crystal	space group	case	method	remark	V/N [Å3/atom]	experimental value
rock-salt NaBr	Fm$\bar{3}$m, No. 225	at 6 GPa	CHGNet 0.3.0+D3(BJ) (machine-learned potential)	-	22.1	NaBr (Fm-3m) at ambient pressure: volume 26.64 Å³/atom (diffraction)
2H-GaCuO$_2$	-	-	PBE+U	-	11.6	GaCuO2 (R-3m): volume 11.32 Å³/atom (diffraction)
cubic RuVSi	F$\bar{4}$3m, No. 216	-	MACE-MPA-0 (machine-learned potential)	-	15.9	-
Cd4SSe2Te	P3m1	-1% biaxial strain in the (0001) plane	PET-OMAD-S (machine-learned potential)	-	28.4	-
orthorhombic SnC$_3$	Imm2, No. 44	-	r²SCAN+rVV10	-	10.6	-
GeY2O4	I4/mmm	-	DFT-r2SCAN	-	13.2	-
orthorhombic ordered Hf$_{0.5}$Zr$_{0.5}$GeO$_4$	C222, No. 21	-	DFT-PBE	-	12.7	-
orthorhombic AlCu$_2$Co	Immm, No. 71	+1.5% biaxial strain in the (001) plane	PET-OMat-S (machine-learned potential)	-	12.2	-
monoclinic ordered In$_{0.25}$Al$_{0.25}$Ga$_{0.5}$As$_{0.5}$P$_{0.5}$	Pm, No. 6	-	DFT-PBEsol	-	22.7	-
tetragonal ordered Ta$_{0.5}$Nb$_{0.5}$Co$_3$	P4/mmm, No. 123	-	DFT (LDA)	-	11.2	-
willemite-II Si3N4	I-43d	+3% biaxial strain in the (001) plane	DFT-PBEsol	-	9.9	unstrained Si3N4 (P63/m): volume 10.39 Å³/atom (200 K, diffraction)
orthorhombic NbAlO$_4$	Cmmm, No. 65	+1% biaxial strain in the (001) plane	DFT-PBE	-	10.7	-
3R-InSe	-	+0.8% uniaxial strain along [11-20]	PET-OMat-S+D3(BJ) (machine-learned potential)	-	29.4	-
B2 RuAl	-	-2% uniaxial strain along [111]	DFT-PBEsol	-	13.0	unstrained RuAl (Pm-3m): volume 13.39 Å³/atom (diffraction)
B2 GaRu	Pm$\bar{3}$m, No. 221	-	DFT-PBEsol	-	13.4	volume 13.64 Å³/atom (diffraction)
tetragonal PtCu	P4/mmm, No. 123	at 1.5 GPa	DFT-PBE	-	13.8	-
AlB2-type NbB$_2$	-	-	SevenNet-0 (machine-learned potential)	-	9.4	-
half-Heusler NiYbSb	-	-	DFT-PBEsol	-	20.5	volume 20.23 Å³/atom (diffraction)
monoclinic ScYSi$_2$O$_7$	C2, No. 5	C2 order with 100% unlike pairs	DFT-PBEsol	-	12.1	-
trigonal GaIn$_2$P$_3$	P3m1, No. 156	-0.75% uniaxial strain along [0001]	PET-OMat-S (machine-learned potential)	-	24.5	-
orthorhombic SiSe$_2$	-	+1.5% biaxial strain in the (100) plane	r²SCAN+D3(BJ)	-	28.5	unstrained SiSe2 (Ibam): volume 28.28 Å³/atom (diffraction)
cubic V$_4$CaSb$_{12}$	Im$\bar{3}$, No. 204	-	DFT-PBE	-	26.3	-
Mn2PdAu	Fm-3m	-	PET-OMat-S (machine-learned potential)	not the ground state	16.0	-
Ge3Si	P-3m1	-	GFN1-xTB (tight binding)	-	23.7	-